{"formula": "NaAu4Ga2", "sg": "P21/c", "xc": "r²SCAN", "mean atomic volume [A^3/atom]": 18.3, "measured": "volume 18.04 Å³/atom (293 K, diffraction)"}
{"formula": "Mn3Cr2Si3O12", "sg": "Ia-3d", "xc": "r²SCAN+U", "formation energy per atom [eV atom⁻¹]": -2.63}
{"formula": "CrSnSbO6", "sg": "P42nm", "xc": "r²SCAN+U", "bulk modulus [GPa]": 217}
{"formula": "HfTeO5", "sg": "Cc", "xc": "G0W0 with spin-orbit coupling", "calculated energy gap [eV]": 3.57}
{"formula": "SrNi4O8", "sg": "P-1, No. 2", "xc": "r²SCAN+U", "largest atomic magnetic moment [Bohr magnetons]": 0.95, "μ_0M_s [T]": 0.00, "magnetic energy difference ΔE = E_other − EFM (lowest-energy other order) [meV per magnetic atom]": -1.1}
{"formula": "moganite-type AlPO4", "sg": "P2/c", "xc": "r²SCAN", "bulk modulus [GPa]": 23, "measured": "AlPO4 (berlinite, P3121): bulk modulus 36 GPa (single crystal, isothermal, pressure derivative assumed 4, static compression)"}
{"formula": "Pr5Ni19", "sg": "R-3m, No. 166", "case": "interstitial H atom (H_i)", "xc": "r²SCAN", "remark": "4f moments left out", "H binding energy (one added atom) [eV]": 0.34, "ΔV_rel(H_i) [Å3]": 3.5, "H-induced change in net cell magnetic moment (one atom added) [Bohr magnetons]": -0.25}
{"formula": "HgNi2Se3", "sg": "P-3m1, No. 164", "xc": "r²SCAN", "theoretical density [g/cm³]": 8.03, "ΔE vs. competing phases [meV per atom]": -21, "cohesive energy Ec [eV atom⁻¹]": 3.23, "D(EF) [per eV per atom]": 0.20}
{"formula": "PtGeSe", "sg": "Pca21, No. 29", "xc": "r²SCAN", "magnetization M [μ_B/atom]": 0.00}
{"formula": "Rb2ZnSnSe4", "sg": "I-42m, No. 121", "xc": "r²SCAN", "mean atomic volume [A^3/atom]": 29.6}
{"formula": "Ba2NiScAsO3", "sg": "P4/nmm, No. 129", "xc": "r²SCAN", "formation energy per atom [eV atom⁻¹]": -2.56}
{"formula": "TiS3", "sg": "P21/m, No. 11", "xc": "vdW-DF-cx", "exfoliation energy [meV/Å²]": 24.1, "ionisation energy of a free-standing layer [eV]": 5.471, "total magnetic moment per area of an isolated single layer [μB per nm²]": 0, "calculated offset of the lowest direct gap above the band gap Eg in a free-standing single layer [eV]": 0.00, "calculated band gap increase from bulk to freestanding monolayer [eV]": 0.04}